Compound; Symmetry; System; Theory; Remark; Result; lab value
Pb3Si3C8; R3m; -; PBEsol; -; E_form 1.10 eV atom⁻¹; -
orthorhombic MnCoSi; Pnma; +1% uniaxial strain along [010]; r2SCAN; -; "density of states N(E) averaged over approximately EF ± 0.4 eV 0.308 states/eV per atom; degree of spin polarisation around EF -3.48 %; highest spin moment of any atom 3.435 μB; strain-induced change in total energy 0.697 meV/atom; axial stress under uniaxial loading (tensile positive) 1.980 GPa"; unstrained MnCoSi (Pnma): ordered moment = 2.2 μB (for Mn, roughly, in the non-collinear state)
intermetallic Sc3CoCu2; P4/mmm; -; LDA; -; "density of states N(E) averaged over approximately EF ± 0.2 eV 0.808 states/eV per atom; highest spin moment of any atom 0.057 μB"; -
Ta9Cu; Cmmm; at 3 GPa; BLYP; -; computed band-gap energy 0.00 eV; -
intermetallic MgRuCuZn; Pmmm; -; PBEsol; -; "density of states N(E) averaged over approximately EF ± 0.2 eV 0.436 states/eV per atom; average band velocity magnitude at EF 4.285 10⁵ m/s"; -
intermetallic Y3Au2Al7; R-3m; -; LDA; -; density of states N(E) averaged over approximately EF ± 0.4 eV 0.384 states/eV per atom; -
intermetallic TiCo5; F-43m; -; optB86b-vdW; doubtful; net spin moment 1.05 μB per atom; -
Ti4Mn3Pd; P4/mmm; +1.6% uniaxial strain along [110]; PBEsol; -; volume 13.4 Å³/atom; -
SnB2O3F2; P31m; -; r2SCAN; -; Debye temperature derived from elastic moduli 520.9 K; -
intermetallic WNi7; P-6m2; -; HSE06; -; computed band-gap energy 0.00 eV; -
intermetallic BaAu2AlGa; Pmm2; [010], [001] shear strain component = +2.4%; SOGGA11; -; density of states N(E) averaged over approximately EF ± 0.2 eV 0.582 states/eV per atom; -
Fr2NiF6 (francium nickel fluoride); Fm-3m; biaxially strained by +1.5% in the (001) plane; PBEsol; -; volume 20.6 Å³/atom; -
CaPS3; R-3; +1.5% uniaxial strain along [1-100]; rev-vdW-DF2; -; computed lowest direct bandgap 2.700 eV; -
intermetallic Rh3Ag2Cu2; I4mm; -; TPSS; -; computed band-gap energy 0.00 eV; -
SrY4Se5 (strontium yttrium selenide); R-3m; [0001], [1-100] shear strain component = +2.25%; PET-OMAD-S (machine-learned potential); -; "strain-induced change in total energy 2.243 meV/atom; shearing stress (τ) 1.341 GPa"; -
intermetallic Ni2CoIn2; P3m1; -; PET-OMat-S (machine-learned potential); without LO-TO splitting; maximum zone-center phonon frequency (no LO-TO splitting) 252 cm^-1; -
Ag2SiS3; P2_1/c; biaxially strained by +1% in the (001) plane; SevenNet-0 (machine-learned potential); -; "strain-induced change in total energy 0.444 meV/atom; direction-averaged in-plane stress σip (positive for tension) 0.257 GPa"; -
BeAg2SnSe4 (beryllium silver tin selenide); I-4; -; MACE-MPA-0 (machine-learned potential); without LO-TO splitting; maximum zone-center phonon frequency (no LO-TO splitting) 459 cm^-1; -
CuPt-type In0.5Ga0.5P; -; R3m-type order, 50% pairs of dissimilar atoms; HSE06; -; computed band-gap energy 1.53 eV; In0.5Ga0.5P (CuPt-ordered, R3m): band gap = 1.8 eV (298 K, approximate, spontaneously ordered sample)
CrMoP2 (chromium molybdenum phosphide); P-6m2; P-6m2-type order, 12% pairs of dissimilar atoms; PBEsol+DMFT; -; "largest persistent d-electron local moment in the paramagnet 0.355 μB; instantaneous d-shell moment (maximum over sites) 1.962 μB; quasi-particle mass in units of the bare band mass 1.288"; -
Mg2Ta3O8 (magnesium tantalum oxide); C2/m; -; r2SCAN; -; volume 11.8 Å³/atom; -
naphthalene (C10H8); -; pressurized to 0.5 GPa; rVV10; without LO-TO splitting; maximum zone-center phonon frequency (no LO-TO splitting) 3117 cm^-1; -
LaY4AlO9 (lanthanum yttrium aluminum oxide); Cm; -; SevenNet-0 (machine-learned potential); -; lowest zone-centre optic mode frequency (negative when imaginary) 67.95 cm^-1; -
ordered Mg0.125Cd0.5Zn0.375S; P3m1; uniaxially strained by -0.8% along [0001]; HSE06; -; computed lowest direct bandgap 2.422 eV; -